How well do first-principles methods describe C4H16N2O10 (P-1)?

Volume: calculated: r2SCAN+rVV10 7.79 Å³/atom | expt.: 8.25 Å³/atom (150 K, diffraction)